Formula  Symmetry  experimental value  Method  Remark  Volume [Å³/atom]
NaCl-type uranium monobismuthide  -  volume = 32.22 Å³/atom (diffraction)  PET-OMat-S (machine-learned potential)  -  32.6
Co4Pd4Fe  C2/m  -  MACE-MPA-0 (machine-learned potential)  -  13.3
K2RbFrCl4  P2/m  -  r²SCAN  -  35.8
MoZrS2Te2  Cm  -  rVV10  -  24.3
NbTaPtTe6  Cm  -  vdW-DF-C09  -  26.7
Ga5InFe2Sc8  I4/mmm  -  PET-OMat-S (machine-learned potential)  -  18.5
gamma-tellurium dioxide  -  volume = 15.23 Å³/atom (diffraction)  PBEsol  -  15.1
FeNb3Ta2  Cm  -  HSE12s  doubtful  17.5
VTiO3  R3c  -  r²SCAN  not the ground state  10.4
VRb2F2Cl4  C2/m  -  HSE06  -  27.0
Bi4S3Te3  Cm  -  PET-MAD-S 1.6+D3(BJ) (machine-learned potential)  -  30.1
In5NiRh4  P4/mmm  -  r²SCAN+rVV10  -  16.0
Bi2OS2  C2/m  -  SevenNet-l3i5+D3(BJ) (machine-learned potential)  -  22.0
TiNi3  I4/mmm  TiNi3 (P63/mmc): volume = 11.67 Å³/atom (diffraction)  r²SCAN  -  11.5
In2TlRbI3Cl  Pm  -  HSE06  -  44.2
GaAgAuY  Imm2  -  HSE06  -  19.7